Computed values

K3Cu3As2 (#166) was studied in GLLB-SC, where its average electron effective mass equals 0.49 m0. Within DFT (LDA), Li2SrTa2Se7 (#139) is found to have an average DOS within approximately ±0.4 eV of the Fermi level of 0.291 states/eV per atom. Within DFT-PBE, A-site-ordered spinel CuInCr4S8 is found to have a ΔEf of -0.69 eV/atom. BiInSe2Te (#160) was studied in HSE06@PBE, where its calculated smallest valence-to-conduction band gap at the same k-point equals 0.864 eV. Within DFT (r2SCAN), TaMoSe4 (#187) ((0001) biaxial strain, ε = -2.25%) is found to have an average DOS within approximately ±0.2 eV of the Fermi level of 0.412 states/eV per atom. CsBa2 (#194) was studied in DFT (r2SCAN), where its calculated band-gap energy equals 0.00 eV. Within PET-OMAD-S (machine-learned potential), Sc3Al2N5 (#12) is found to have a volume per atom of 10.1 Å³/atom. Within DFT (r2SCAN), VNbCN (#25) is found to have an average DOS within approximately ±0.2 eV of the Fermi level of 0.518 states/eV per atom. HfTaN2 (P-6m2) was studied in WC (remark: doubtful: it includes the strain energy of another functional's geometry), where its ΔEf equals -1.67 eV/atom. Within DFT (r2SCAN), InAgTe2 (#113) ((100) biaxial strain, ε = +4.5%) is found to have a calculated band-gap energy of 0.00 eV. As measured, unstrained InAgTe2 (I-42d) has a band gap of 0.96 eV. Within TPSS, rutile vanadium dioxide is found to have a volume per atom of 9.8 Å³/atom. In experiments on VO2 (P42/mnm), the volume is 9.77 Å³/atom (diffraction). Ge4SSe3 (#6) (biaxially strained by +3.6% in the (001) plane, cell otherwise fixed) was studied in HSE06@PBE, where its calculated smallest valence-to-conduction band gap at the same k-point equals 1.558 eV. MgZn3O4 (#25) ((001) biaxial strain, ε = +0.75%) was studied in BLYP+D3, where its volume per atom equals 12.5 Å³/atom. calcium metavanadate (#12) (at p = 1.5 GPa) was studied in DFT (r2SCAN), where its calculated band-gap energy equals 3.07 eV. Within SevenNet-l3i5 (machine-learned potential), cobalt aluminide (#198) (uniaxially strained by -1% along [001]) is found to have a total energy per atom referenced to zero strain of 0.732 meV/atom and a uniaxial stress (tension positive) of -1.901 GPa. Within DFT-PBEsol, PbSn2SSe2 (#164) (remark: without LO-TO splitting) is found to have a highest-frequency Γ mode without LO–TO splitting of 197 cm⁻¹. Sn3SSe2 (#164) was studied in SCAN, where its volume per atom equals 26.1 Å³/atom. Within SevenNet-l3i5 (machine-learned potential), NbTi3O8 (C2/m) is found to have a volume per atom of 11.1 Å³/atom. Mg6S4SeTe (#156) was studied in AM05, where its hole effective mass (harmonic mean over directions) equals 0.459 m0. TaRePb2Si2 (#12) was studied in DFT-PBE, where its average DOS within approximately ±0.2 eV of the Fermi level equals 0.349 states/eV per atom. Within DFT-PBEsol, AgLi2CuS2 (#187) is found to have a ΔEf of -0.60 eV/atom. In2PAs (#160) ((0001) biaxial strain, ε = -1.5%) was studied in DFT-PBEsol, where its strain perpendicular to the (0001) plane equals 0.934 %. Mg6ZnS7 (#166) (uniaxially strained by +0.75% along [0001]) was studied in DFT-PBE, where its mean transverse normal strain equals -0.156 %. Within PET-MAD-S 1.6 (machine-learned potential), ZrMoCN (#164) ((0001) biaxial strain, ε = -1.5%) is found to have a volume per atom of 11.5 Å³/atom. Within DFT (r2SCAN), Pd2GeIn (#21) is found to have a volume per atom of 17.4 Å³/atom. YSc6N7 (#12) ((010) biaxial strain, ε = +1%) was studied in DFT-PBEsol, where its a-axis length equals 14.12 Å, its b equals 3.189 Å, its c-axis length equals 7.933 Å, its crystal density equals 4.582 g/cm³, its average nearest-neighbor distance equals 2.232 Å and its minimum distance from Y to its nearest neighbors equals 2.342 Å. chromium vanadate (#65) was studied in DFT-PBEsol, where its average DOS within approximately ±0.2 eV of the Fermi level equals 0.350 states/eV per atom, its spin polarization near EF equals 92.17 % and its largest on-site spin moment equals 2.247 μ_B. In experiments on CrVO4 (Cmcm), the ordered moment is 2.1 μB (for Cr, 4.2 K). Within MACE-MPA-0 (machine-learned potential), FeB-type TiSi (Pnma) (+3% uniaxial strain along [010]) (remark: without LO-TO splitting) is found to have a highest-frequency Γ mode without LO–TO splitting of 384 cm⁻¹. HfZr2Se6 (#71) was studied in DFT-PBEsol, where its ΔEf equals -1.03 eV/atom. CuIn (#166) was studied in DFT (r2SCAN), where its calculated band-gap energy equals 0.00 eV. Within MACE-MPA-0 (machine-learned potential), Cr2Ni3Zn (#123) (remark: without LO-TO splitting) is found to have a highest-frequency Γ mode without LO–TO splitting of 259 cm⁻¹. Hf3Nb2Se8Te2 (P3m1) was studied in r²SCAN+rVV10, where its average DOS within approximately ±0.4 eV of the Fermi level equals 0.369 states/eV per atom.